Computed values

(110)-oriented B1 LiCl surface, 5.4 Å film by HSE06@PBE → EA 1.47 eV
(010)-oriented In2Sn surface (C2/m), 8.4 Å film by revPBE (remark: doubtful: the k-mesh, or the interpolation on it, may be too coarse) → DOS within ~0.2 eV of E_F 0.605 states/eV per atom
Ge2Sb2Te5 (Cm), Bi(Sb) (site 1 of 2), 1 in 8 by r2SCAN meta-GGA → energy of substitution -0.23 eV
(11-20)-oriented HfNbAlC surface (P-3m1), 6.4 Å film by PET-MAD-S 1.6 (machine-learned potential) → surface energy σ 2.47 J/m^2
2H-MoSe2, Li(i)^0, 24-atom cell by PBE+D3(BJ) → largest host-atom relaxation distance 0.986 Å
In2GaSb2As (Cm), (010) surface, 6.7 Å film by r2SCAN meta-GGA → EA 4.38 eV
TiSnS3Se (P3m1), Te(Se), 1 in 4 by TPSS (remark: doubtful: it includes the strain energy of another functional's geometry) → energy of substitution 0.50 eV
NaTaO3 (R-3) by BLYP → enthalpy of formation -2.85 eV per atom [measured: NaTaO3 (orthorhombic perovskite, Pnma): formation enthalpy -1378 kJ/mol (powder, 298 K, oxide melt solution calorimetry with thermochemical cycle)]
Cu2Sb (P4/nmm), (001) surface, 6.1 Å film by GGA-PBE → average nearest-neighbour interatomic distance 2.625 Å, distance between the top and bottom atomic planes of the slab 4.004 Å, separation of the closest pair of atoms 2.516 Å
periclase (MgO) by vdW-DF → enthalpy of formation -2.95 eV per atom [measured: formation enthalpy -601.7 kJ/mol (NaCl type, 298 K)]
HfZr2TiO8 (I-4), V(Hf)^0, 48-atom cell, from the pure elements by r2SCAN meta-GGA → E_f 17.23 eV
HfZrN2 (P-6m2), V(Zr)^0, 36-atom cell, from the pure elements by PET-OMAD-S (machine-learned potential) → E_f 4.63 eV
SnGeS4 (P2/m), ultrathin sheet, 1 layer by r2SCAN+D3(BJ) (remark: doubtful: it includes the strain energy of another functional's geometry) → cleavage energy 0.28 J/m^2
ZrSnSi2O8 (P1) by GGA-PBE → density 2.852 g/cm³, average nearest-neighbour interatomic distance 1.740 Å, unit-cell parameter a 5.202 Å, unit-cell parameter b 5.630 Å, c-axis lattice parameter 7.835 Å, avg. distance from Sn to its 4 NNs 1.961 Å
(0001)-oriented Au2Ag surface (P-3m1), 14.1 Å film by r2SCAN+rVV10 → calculated E_gap 0.00 eV
AlCu (C2/m) by GGA-PBE → unit-cell parameter a 8.809 Å, unit-cell parameter b 2.962 Å, c-axis lattice parameter 4.336 Å, density 5.460 g/cm³, average nearest-neighbour interatomic distance 2.570 Å, cell angle beta (conventional cell) 103.2 degrees [measured: AlCu (body-centered orthorhombic): density 5.13 g/cm³]